MACE-MPA-0 (machine-learned potential) gives tetragonal ScMgRbN2 (#115) a mean atomic volume of 20.6 Å3/atom.
GGA-PBE predicts that Ga2Al2GeO8 (C2/m) (+2.4% uniaxial strain along [001]) has a distance from O to its farthest first-shell neighbor of 1.971 Å and a mean transverse normal strain of -0.668 %.
HSE06@PBE gives SnSiO4 (C2221) (+1% biaxial strain in the (001) plane) a calculated smallest direct gap of 4.870 eV.
GGA-PBE gives Al3GaS6 (R3) (+0.75% uniaxial strain along [0001]) (remark: without LO-TO splitting) a top zone-centre optical mode of 381 cm-1.
HSE06@PBE predicts that monoclinic ordered Ga0.75Al0.25As (#8) (uniaxial [001] strain of +4.5%) has a calculated energy gap of 1.16 eV. When Ga0.75Al0.25As (alloy, F-43m) is measured, the band gap is 1.81 eV (film, 300 K, direct, reflectivity).
rev-vdW-DF2 gives ZrMoTe4 (Pmn21) a mean atomic volume of 27.8 Å3/atom.
SevenNet-l3i5 (machine-learned potential) predicts that trigonal S (#152) has a mean atomic volume of 31.6 Å3/atom. As measured, S (Fddd) has a volume of 25.76 Å³/atom (298 K, diffraction).
GGA-PBE gives tetragonal CsN2 (#139) a formation energy from the elements of -0.38 eV/atom.
PBE+D3(BJ) predicts that monoclinic PtHfS2Se2 (#6) has a softest optical mode frequency at q = 0 (negative if unstable) of 75.30 cm-1.
rev-vdW-DF2 predicts that PbBrI (P3m1) (+1.6% biaxial strain in the (0001) plane) has an E_strained − E_unstrained of 1.604 meV/atom and a mean in-plane stress (negative in compression) of 0.424 GPa.
LAK gives tetragonal FeRuV2 (#123) (biaxially strained by -1.6% in the (100) plane) (remark: doubtful) a magnetic moment of 0.26 μB per atom.
non-SCC DFTB (tight binding) gives 3C-SiC (F-43m) (+3% biaxial strain in the (001) plane, other dimensions held) a softest optical mode frequency at q = 0 (negative if unstable) of 519.4 cm-1.
r²SCAN predicts that Pd2TeSeS2 (Pc) (+1.2% uniaxial strain along [001]) (remark: doubtful) has a lattice constant c of 8.415 Å.
PW91 predicts that orthorhombic NiPtCoFe (#47) has a softest optical mode frequency at q = 0 (negative if unstable) of 116.5 cm-1.
GGA-PBEsol predicts that TaGe (I41md) has a density of states within about 0.2 eV of the Fermi energy of 0.857 states/eV per atom and an average Fermi velocity of 2.372 10⁵ m/s.
GGA-PBEsol predicts that WMoAl10 (P312) (-1% biaxial strain in the (0001) plane) has a (0001) out-of-plane strain of 0.429 %.
GGA-PBE predicts that Fe3ZnC (Pm-3m) has a density of states within about 0.2 eV of the Fermi energy of 0.731 states/eV per atom, a spin polarization near E_F of -71.97 % and a largest local magnetic moment (spin contribution) of 1.462 μB.
GGA-PBEsol predicts that cubic PtH (#225) has a calculated density of 18.34 g/cm^3, a ⟨d_NN⟩ of 2.071 Å, a unit-cell parameter a of 4.141 Å and an average distance from the Pt site to its 6 nearest neighbors of 2.071 Å.
GGA-PBEsol predicts that tetragonal ZnGe4S5 (#139) has a unit-cell parameter a of 3.752 Å, a lattice constant c of 26.22 Å, a calculated density of 4.644 g/cm^3, a ⟨d_NN⟩ of 2.515 Å, a minimum distance from Ge to its nearest neighbors of 2.508 Å and a distance from Ge to its farthest first-shell neighbor of 2.832 Å.
HSE06@PBE predicts that a sheet of AgP2BiSe6 (remark: doubtful) has an electron affinity (EA) of 3.99 eV.
PET-MAD-S 1.6+D3(BJ) (machine-learned potential) predicts that rhombohedral Al4InSc3N8 (#166) has a mean atomic volume of 9.8 Å3/atom.
GGA-PBE predicts that Nb4CN3 (Cmmm) has a formation energy from the elements of -0.92 eV/atom.
GGA-PBEsol gives Cu (under biaxial strain of +1.6% in the (001) plane, other dimensions fixed) a density of states within about 0.2 eV of the Fermi energy of 0.301 states/eV per atom, an average Fermi velocity of 10.89 10⁵ m/s, an E_strained − E_unstrained of 5.579 meV/atom and a mean in-plane stress (negative in compression) of 5.083 GPa.
GGA-PBEsol gives orthorhombic Bi2Se3 (#62) (under an applied pressure of 1.5 GPa) a calculated energy gap of 0.79 eV. As measured, Bi2Se3 (tetradymite, R-3m) at ambient pressure has a band gap of 0.27 eV (298 K).